DFT results

cubic silver(I) phosphate by GGA-PBEsol => volume 13.3 Å³ per atom; vs experiment: volume = 13.68 Å³/atom (diffraction)
H4B2O4 (hypodiboric acid) [P21/c, monoclinic] by BLYP (remark: it relaxed far from the starting structure) => volume 24.3 Å³ per atom; vs experiment: volume = 8.98 Å³/atom (273 K, diffraction)
bcc metallic lithium by AM05 => volume 20.6 Å³ per atom; vs experiment: volume = 21.61 Å³/atom (293 K, diffraction)
δ′-LiAl3 [Pm-3m] by r2SCAN meta-GGA => volume 16.0 Å³ per atom